DFT results

Bi2S3 in Pnma, +1% uniaxial strain along [010]
functional: DFT-HSE06
computed bandgap energy: 1.8 eV
observed: unstrained Bi2S3 (Pnma): band gap 1.3 eV (298 K)

LuAl3O6 in R3, uniaxial strain ∥ [1-100]: +0.8%
functional: HSEsol
computed min. direct gap: 6.575 eV

RuNbO4 in Cmmm, on the lattice of VNbO4
functional: DFT-PBEsol
N(E) within ~0.2 eV of EF: 0.542 states/eV per atom
spin polarization around the Fermi energy: -32.95 %
largest single-site spin moment (m_max): 0.675 μB

Heusler MnRu2Si, (001)-plane biaxial strain: +3%, cell clamped out of plane
functional: DFT-PBEsol
total magnetic moment per atom: 0.8 μB per atom

WVS2Te2 in P3m1, with the lattice vectors of WMoS2Te2
functional: DFT-HSE06
largest single-site spin moment (m_max): 1.412 μB

BC8 germanium, (110)-plane biaxial strain: +3%, cell clamped out of plane
functional: Tersoff (force field)
strain energy: 18.62 meV atom⁻¹
average in-plane stress (tensile positive): 4.437 GPa

Ga3Al3P4As2 in Pmm2, +2% uniaxial strain along [010]
functional: DFT-PBE
volume: 22 Å³ per atom

ScInGaAlO6 in R3, ε_biax = +3% in the (0001) plane
functional: GLLB-SC
computed bandgap energy: 5.0 eV

Ba2Mn2NiF10 in C2/m
functional: PBE+U
volume: 15 Å³ per atom

MgZnO2 in P3m1
functional: DFT-PBE
computed min. direct gap: 1.423 eV
observed: MgZnO2 (alloy, P63mc): band gap 4.5 eV (film)

Sr2TiSnO6 in I4/m, with the lattice vectors of Sr2HfSnO6
functional: DFT-PBE
average nearest-neighbour interatomic distance: 2.162 Å
⟨dNN⟩ (Ti site, 6-fold coordination): 2.015 Å

Ta2As3P in Cm, uniaxial strain ∥ [001]: +2%
functional: DFT-PBEsol
lowest zone-centre optic mode frequency (negative when imaginary): 124.9 cm⁻¹

MgCd2STe2 in Imm2, (100)-plane biaxial strain: +3%, cell clamped out of plane
functional: DFT-PBE
strain energy: 13.77 meV atom⁻¹
average in-plane stress (tensile positive): 2.335 GPa

BaRu2 in P6/mmm
functional: DFT-r2SCAN
volume: 26 Å³ per atom

SnSi3C2Ge2 in Pm, at 5 GPa
functional: DFT-r2SCAN
lattice parameter along the a axis: 4.860 Å
unit-cell edge length b: 3.089 Å
c-axis length: 7.983 Å
density: 5.159 g cm⁻³
average nearest-neighbour interatomic distance: 2.057 Å
shortest C–neighbor distance in the first coordination shell: 1.846 Å

In2BSbAs2 in Imm2
functional: DFT-PBEsol
lattice parameter along the a axis: 4.051 Å
unit-cell edge length b: 12.10 Å
c-axis length: 5.941 Å
density: 5.840 g cm⁻³
average nearest-neighbour interatomic distance: 2.306 Å
shortest B–neighbor distance in the first coordination shell: 2.076 Å

NaLiCu2Te2 in P-3m1
functional: PET-OMat-S (machine-learned potential)
volume: 21 Å³ per atom

PtNi3Cu2Al4 in P3m1
functional: PET-OMat-S (machine-learned potential)
VRH shear modulus G: 44.96 GPa
VRH Young's modulus: 121.7 GPa
single-crystal elastic constant C11: 200.6 GPa
single-crystal elastic constant C12: 123.4 GPa
single-crystal elastic constant C13: 83.92 GPa
single-crystal elastic constant C33: 263.3 GPa

hexagonal PtPb
functional: LAK
N(E) within ~0.2 eV of EF: 0.459 states/eV per atom
Fermi velocity averaged over the Fermi surface: 8.602 10⁵ m/s

Sn4Hg2Se3Te3 in P2/m, pressure: 4 GPa
functional: optB88-vdW
N(E) within ~0.4 eV of EF: 0.304 states/eV per atom

Li in Im-3m, started as bcc
functional: PW91
Hill-averaged Poisson ratio: 0.358
observed: Poisson's ratio 0.362 (bcc, 298 K, annealed)

tin dioxide (SnO2) in P6_222
functional: DFT-r2SCAN
remark: doubtful: it includes the strain energy of another functional's geometry
ΔE (vs. Fd-3m phase): -36.16 meV atom⁻¹

Ge3SiC4 in P3m1
functional: PBE+D3(BJ)
volume: 16 Å³ per atom

TiSi3O8 in P3m1, uniaxial strain ∥ [1-100]: +2.4%
functional: DFT-PBEsol
strain energy: 3.499 meV atom⁻¹
uniaxial stress (+ tensile, − compressive): 2.630 GPa